Simulation summary

NSbSr3 (P63/mmc, hexagonal) by HSE06 hybrid DFT → theoretical lowest direct bandgap 1.52 eV [measured: NSbSr3 (Pm-3m): optical gap 1.15 eV (at an unstated temperature, by diffuse reflectance, on a powder)]
KDyS2 (R-3m) by r2SCAN meta-GGA → ΔE_f -2.19 eV/atom